Computed values

Calculations on tetragonal SnPb$_2$Ge$_3$ (I$\bar{4}$m2) with TPSS yield a mean atomic volume of 31.9 A^3/atom.
With Tersoff (force field), we obtain for BC8 germanium (under 1 GPa) a mean atomic volume of 20.7 A^3/atom. In experiments on Ge (Fd-3m) at ambient pressure, the volume is 22.63 Å³/atom (diffraction).
Calculations on cubic cuprous oxide (Pn$\bar{3}$m) (under 6 GPa) with SevenNet-l3i5 (machine-learned potential) yield a mean atomic volume of 12.4 A^3/atom. Experiment gives Cu2O (Pn-3m) at ambient pressure a volume of 12.97 Å³/atom (diffraction).
With PET-OMat-S+D3(BJ) (machine-learned potential), we obtain for Sc3Al2N5 (R-3m) (+0.8% biaxial strain in the (0001) plane) a mean atomic volume of 10.2 A^3/atom.